Computed values

BaSn2S5 [Pccn] was studied in r²SCAN+D4, where its lattice constant a equals 6.679 Å, its lattice constant b equals 10.708 Å and its lattice constant c equals 11.413 Å. Experiment gives it a = 6.674, b = 10.607, c = 11.394 Å (293 K, diffraction, on the paper's own axes).
Within HSEsol, wolframite-type MnWO4 is found to have a lattice constant a of 4.778 Å, a lattice constant b of 5.717 Å, a lattice constant c of 4.945 Å and a cell angle β of 91.09 degrees. When MnWO4 (P2/c) is measured, a = 4.83, b = 5.76, c = 4.994 Å (X-ray diffraction, on the paper's own axes).
Within r²SCANh, Pt2Al3 [P-3m1] is found to have a lattice constant a of 4.213 Å and a lattice constant c of 5.153 Å. Experiment gives it a = 4.207, c = 5.173 Å (Ni2Al3 type, powder XRD with LaB6 standard).
Within r2SCAN, ThO2 [Fm-3m] is found to have a lattice constant a of 5.602 Å. Measurements on it find a = 5.6 Å.
Within optB88-vdW, KOH [P21/c] is found to have a lattice constant a of 5.623 Å, a lattice constant b of 3.938 Å, a lattice constant c of 7.849 Å and a cell angle β of 110.67 degrees. Experiment gives it a = 5.947 Å (77 K, neutron powder diffraction, on the paper's own axes).
thortveitite-type Mn2P2O7 was studied in r²SCAN+D4, where its lattice constant a equals 6.619 Å, its lattice constant b equals 8.539 Å, its lattice constant c equals 4.531 Å and its cell angle β equals 102.69 degrees. As measured, it has a = 6.62, b = 8.578, c = 4.538 Å (powder, 296 K, X-ray diffraction, on the paper's own axes).
perovskite KZnF3 [Pm-3m] was studied in LAK, where its lattice constant a equals 4.055 Å. In experiments on it, a = 4.06 Å (perovskite, cubic or pseudocubic cell).
Within PBE+D3, hexagonal close-packed Y is found to have a lattice constant a of 3.606 Å and a lattice constant c of 5.597 Å. In experiments on it, a = 3.65, c = 5.73 Å (293 K).
Within PBEsol, elpasolite Cs2AgSbCl6 is found to have a lattice constant a of 10.573 Å. In the lab, it shows a = 10.664 Å (213 K, diffraction).
Within PBEsol, RhSb3 [Im-3] is found to have a lattice constant a of 9.247 Å. Experiment gives it a = 9.226 Å (skutterudite).
chalcopyrite AgAlSe2 was studied in vdW-DF2, where its lattice constant a equals 6.231 Å and its lattice constant c equals 11.243 Å. As measured, AgAlSe2 (I-42d) has a = 5.968, c = 10.77 Å (chalcopyrite, 298 K).
Within vdW-DF2, CuMnO2 [C2/m] is found to have a lattice constant a of 5.877 Å, a lattice constant b of 2.942 Å, a lattice constant c of 6.024 Å and a cell angle β of 104.10 degrees. Experimentally, it has a = 5.592, b = 2.883, c = 5.892 Å (on the paper's own axes).
Magnéli phase V4O7 was studied in PBE+D3, where its lattice constant a equals 5.508 Å, its lattice constant b equals 6.756 Å, its lattice constant c equals 6.999 Å, its cell angle α equals 64.44 degrees, its cell angle β equals 70.65 degrees and its cell angle γ equals 75.17 degrees. When it is measured, a = 5.504 Å (four-circle X-ray diffraction, on the paper's own axes).
Na [Im-3m] was studied in PBE0, where its lattice constant a equals 4.224 Å. Experimentally, it has a = 4.291 Å (cI2).
Within vdW-DF3-opt2, BaCuSF [P4/nmm] is found to have a lattice constant a of 4.082 Å and a lattice constant c of 8.979 Å. In the lab, it shows a = 4.123, c = 9.033 Å.
Within r²SCAN0, spessartine garnet Mn3Al2Si3O12 is found to have a lattice constant a of 11.548 Å. In experiments on it, a = 11.62 Å (spessartine).
Within HSE06, CeSn3 [Pm-3m] is found to have a lattice constant a of 4.746 Å. In experiments on it, a = 4.722 Å (ordered Cu3Au type).
MgNb2O6 [Pbcn] was studied in B3LYP, where its lattice constant a equals 14.268 Å, its lattice constant b equals 5.776 Å and its lattice constant c equals 5.064 Å. As measured, MgNb2O6 (Pbcn) has a = 14.188, b = 5.7, c = 5.033 Å (diffraction, on the paper's own axes).
Within r²SCAN+rVV10, fluorite-type SrCl2 [Fm-3m] is found to have a lattice constant a of 6.950 Å. Experimentally, it has a = 6.974 Å (295 K).
Within LDA, Cs3Bi2Br9 [P-3m1] is found to have a lattice constant a of 7.688 Å and a lattice constant c of 9.591 Å. When it is measured, a = 7.985 Å (layered vacancy-ordered triple perovskite, powder XRD).
thenardite-type Cd2SiO4 was studied in r²SCAN+D4, where its lattice constant a equals 5.993 Å, its lattice constant b equals 9.767 Å and its lattice constant c equals 11.856 Å. Experimentally, it has a = 6.011 Å (single crystal, single-crystal X-ray diffraction, on the paper's own axes).
Within PBE0, BaMn2Sb2 [I4/mmm] is found to have a lattice constant a of 4.465 Å and a lattice constant c of 14.495 Å. In experiments on BaMn2Sb2 (I4/mmm), a = 4.397, c = 14.33 Å (tetragonal ThCr2Si2-type, single crystal, 300 K, single-crystal XRD).
Within vdW-DF-cx, Rb2Zn3(SeO3)4 [P21/c] is found to have a lattice constant a of 14.237 Å, a lattice constant b of 6.981 Å, a lattice constant c of 14.687 Å and a cell angle β of 93.85 degrees.
pseudowollastonite-type SrSiO3 was studied in PBE, where its lattice constant a equals 12.483 Å, its lattice constant b equals 7.232 Å, its lattice constant c equals 10.981 Å and its cell angle β equals 111.68 degrees. In experiments on it, a = 12.305, b = 7.129, c = 10.861 Å (single crystal, single-crystal diffraction, on the paper's own axes).